Calculated properties

formula; space group; system; experiment; theory; result
cubic La6GdSe8; No. 225; -; -; GGA-PBEsol; "density ρ 6.260 g/cm3; average nearest-neighbor distance 2.962 angstrom; unit-cell parameter a 11.98 angstrom; mean bond length between the Gd site and its 6 nearest neighbours 2.923 angstrom"
tetragonal Au4Ga; No. 121; -; -; r²SCAN; "density ρ 15.07 g/cm3; average nearest-neighbor distance 2.577 angstrom; unit-cell parameter a 5.859 angstrom; mean bond length between the Ga site and its 8 nearest neighbours 2.582 angstrom"
La2Nb2SiO9; C2/m; -; -; r²SCAN; "density ρ 5.792 g/cm3; average nearest-neighbor distance 1.894 angstrom; unit-cell parameter a 17.07 angstrom; lattice parameter b 5.750 angstrom; unit cell dimension c 7.982 angstrom; angle between the a and c axes of the conventional cell 111.5 °"
tetragonal Zn2Cd2SSe3; No. 113; -; -; HSE06; "density ρ 5.177 g/cm3; average nearest-neighbor distance 2.481 angstrom; unit-cell parameter a 5.826 angstrom; unit cell dimension c 11.80 angstrom; mean bond length between the Cd site and its 4 nearest neighbours 2.614 angstrom"
orthorhombic Li4FeP2; No. 71; -; -; GGA-PBEsol; "density ρ 1.680 g/cm3; average nearest-neighbor distance 2.342 angstrom; unit-cell parameter a 3.994 angstrom; lattice parameter b 6.561 angstrom; unit cell dimension c 10.98 angstrom; avg. 1NN shell distance (P site) 2.148 angstrom"
monoclinic Sr2PdI; No. 11; -; -; GGA-PBEsol; "density ρ 5.259 g/cm3; average nearest-neighbor distance 3.128 angstrom; unit-cell parameter a 6.348 angstrom; lattice parameter b 4.471 angstrom; unit cell dimension c 9.238 angstrom; angle between the a and c axes of the conventional cell 100.2 °"
defect chalcopyrite mercury indium selenide; -; -; density = 6.3 g/cm³ (defect chalcopyrite), a = 5.764, c = 11.8 Å; GGA-PBEsol; "density ρ 6.264 g/cm3; average nearest-neighbor distance 2.615 angstrom; unit-cell parameter a 5.853 angstrom; unit cell dimension c 11.55 angstrom; mean bond length between the Se site and its 3 nearest neighbours 2.628 angstrom"
triclinic Pt2S2SeTe; No. 1; P1 order with 58% unlike pairs; -; rev-vdW-DF2; "density ρ 8.857 g/cm3; average nearest-neighbor distance 2.478 angstrom; unit-cell parameter a 6.278 angstrom; lattice parameter b 6.339 angstrom; unit cell dimension c 7.513 angstrom"
rhombohedral Sr3Y4O9; No. 146; -; -; HSE06; "density ρ 4.932 g/cm3; average nearest-neighbor distance 2.265 angstrom; unit-cell parameter a 5.939 angstrom; unit cell dimension c 25.21 angstrom; mean bond length between the Y site and its 6 nearest neighbours 2.283 angstrom"
Na2HgSnCl6; R3; -; -; GGA-PBEsol; "density ρ 3.663 g/cm3; average nearest-neighbor distance 2.703 angstrom; unit-cell parameter a 6.965 angstrom; unit cell dimension c 18.71 angstrom; mean bond length between the Hg site and its 6 nearest neighbours 2.684 angstrom"
monoclinic PbCuAsS4; No. 5; -; -; r²SCAN; "density ρ 4.712 g/cm3; average nearest-neighbor distance 2.315 angstrom; unit-cell parameter a 9.086 angstrom; lattice parameter b 23.34 angstrom; unit cell dimension c 6.411 angstrom; angle between the a and c axes of the conventional cell 132.5 °"
hexagonal diindium selenide (In2Se); No. 194; -; In2Se (phase not stated): density = 6.17 g/cm³; GGA-PBEsol; "density ρ 6.340 g/cm3; average nearest-neighbor distance 2.940 angstrom; unit-cell parameter a 4.068 angstrom; unit cell dimension c 11.28 angstrom; shortest interatomic distance involving In 2.940 angstrom"
Zr4RuNi; P4/mmm; -; -; r²SCAN; "density ρ 7.732 g/cm3; average nearest-neighbor distance 2.811 angstrom; unit-cell parameter a 3.263 angstrom; unit cell dimension c 10.58 angstrom; mean bond length between the Ni site and its 8 nearest neighbours 2.798 angstrom"
rhombohedral Nb2Cr3Ru; No. 166; -; -; r²SCAN; "density ρ 8.688 g/cm3; average nearest-neighbor distance 2.579 angstrom; unit-cell parameter a 4.847 angstrom; unit cell dimension c 12.48 angstrom; mean bond length between the Nb site and its 16 nearest neighbours 2.923 angstrom"
orthorhombic Cs3RbSe2; No. 72; -; -; HSE06; "density ρ 3.652 g/cm3; average nearest-neighbor distance 3.582 angstrom; unit-cell parameter a 8.361 angstrom; lattice parameter b 16.72 angstrom; unit cell dimension c 8.356 angstrom"
NaH; P63/mmc; -; NaH (rock salt, Fm-3m): density = 1.38 g/cm³ (direct determination); GGA-PBEsol; "density ρ 1.228 g/cm3; average nearest-neighbor distance 2.274 angstrom; unit-cell parameter a 3.939 angstrom; unit cell dimension c 4.828 angstrom; mean bond length between the Na site and its 4 nearest neighbours 2.309 angstrom"
rhombohedral Sc3GaO6; No. 146; -; -; r²SCAN; "density ρ 4.439 g/cm3; average nearest-neighbor distance 2.016 angstrom; unit-cell parameter a 5.262 angstrom; unit cell dimension c 14.06 angstrom; mean bond length between the Ga site and its 6 nearest neighbours 2.029 angstrom"
cubic elemental phosphorus (P); No. 205; at 4.5 GPa; P (phase not stated) at ambient pressure: density = 1.82 g/cm³ (300 K); r²SCAN+D3(BJ); "density ρ 3.795 g/cm3; average nearest-neighbor distance 2.384 angstrom; shortest bond length from P to its first coordination sphere 2.384 angstrom; longest P–neighbour distance in the first coordination sphere 2.384 angstrom; ΔV/V -61.29 %"
orthorhombic Pb3ZrTiRuO9; No. 38; -; -; r²SCAN; "density ρ 8.454 g/cm3; average nearest-neighbor distance 2.057 angstrom; unit-cell parameter a 4.023 angstrom; lattice parameter b 5.687 angstrom; unit cell dimension c 17.27 angstrom; avg. 1NN shell distance (Pb site) 2.853 angstrom"
rhombohedral MgCdScN; No. 160; -; -; r²SCAN; "density ρ 4.695 g/cm3; average nearest-neighbor distance 2.253 angstrom; unit-cell parameter a 6.444 angstrom; unit cell dimension c 23.09 angstrom"
monoclinic La2InSi2; No. 12; -; -; GGA-PBEsol; "density ρ 6.014 g/cm3; average nearest-neighbor distance 2.739 angstrom; unit-cell parameter a 11.38 angstrom; lattice parameter b 4.455 angstrom; unit cell dimension c 11.10 angstrom; angle between the a and c axes of the conventional cell 118.3 °"
monoclinic ZrMoSe4; No. 8; -; -; r²SCAN+D3(BJ); "density ρ 6.212 g/cm3; average nearest-neighbor distance 2.575 angstrom; unit-cell parameter a 12.91 angstrom; lattice parameter b 3.473 angstrom; unit cell dimension c 6.090 angstrom; angle between the a and c axes of the conventional cell 100.0 °"
orthorhombic Ni2CuPb; No. 59; -; -; r²SCAN; "density ρ 11.66 g/cm3; average nearest-neighbor distance 2.546 angstrom; unit-cell parameter a 4.321 angstrom; lattice parameter b 5.485 angstrom; unit cell dimension c 4.665 angstrom; mean bond length between the Pb site and its 12 nearest neighbours 2.723 angstrom"
ScCrMo4; C2/m; -; -; r²SCAN; "density ρ 8.523 g/cm3; average nearest-neighbor distance 2.674 angstrom; unit-cell parameter a 9.929 angstrom; lattice parameter b 3.146 angstrom; unit cell dimension c 6.330 angstrom; angle between the a and c axes of the conventional cell 108.6 °"
tetragonal Nb2VPd12; No. 87; -; -; r²SCAN; "density ρ 11.15 g/cm3; average nearest-neighbor distance 2.730 angstrom; unit-cell parameter a 6.257 angstrom; unit cell dimension c 11.52 angstrom; mean bond length between the Nb site and its 12 nearest neighbours 2.770 angstrom"
tetragonal ScAuPb5; No. 123; -; -; r²SCAN; "density ρ 10.76 g/cm3; average nearest-neighbor distance 3.123 angstrom; unit-cell parameter a 4.760 angstrom; unit cell dimension c 8.704 angstrom; avg. 1NN shell distance (Pb site) 3.375 angstrom"
orthorhombic Cd2Pb2SeTe3; No. 42; -; -; HSE06; "density ρ 5.792 g/cm3; average nearest-neighbor distance 2.828 angstrom; unit-cell parameter a 9.308 angstrom; lattice parameter b 9.680 angstrom; unit cell dimension c 14.01 angstrom; mean bond length between the Pb site and its 4 nearest neighbours 3.092 angstrom"
tetragonal Fe5Ga2Ge; No. 139; -; -; GGA-PBEsol; "density ρ 8.946 g/cm3; average nearest-neighbor distance 2.456 angstrom; unit-cell parameter a 5.684 angstrom; unit cell dimension c 5.646 angstrom; mean bond length between the Ga site and its 8 nearest neighbours 2.456 angstrom"
tetragonal NiIrCu6; No. 123; -; -; r²SCAN; "density ρ 11.15 g/cm3; average nearest-neighbor distance 2.522 angstrom; unit-cell parameter a 5.159 angstrom; unit cell dimension c 3.536 angstrom; mean bond length between the Ir site and its 12 nearest neighbours 2.578 angstrom"
cubic double perovskite strontium aluminum niobate; -; -1.5% biaxial strain in the (001) plane; -; HSE06; "density ρ 5.640 g/cm3; average nearest-neighbor distance 2.064 angstrom; shortest bond length from O to its first coordination sphere 1.875 angstrom; longest O–neighbour distance in the first coordination sphere 1.983 angstrom; (001) out-of-plane strain 1.205 %"
RhCo7; Fm-3m; +1.5% biaxial strain in the (001) plane; -; GGA-PBEsol; "density ρ 9.681 g/cm3; average nearest-neighbor distance 2.487 angstrom; shortest bond length from Rh to its first coordination sphere 2.487 angstrom; longest Rh–neighbour distance in the first coordination sphere 2.528 angstrom; (001) out-of-plane strain -1.777 %"
cubic Pb2ScBiO6; No. 225; -; -; HSE06; "density ρ 9.008 g/cm3; average nearest-neighbor distance 2.232 angstrom; unit-cell parameter a 8.260 angstrom; mean bond length between the Pb site and its 12 nearest neighbours 2.920 angstrom"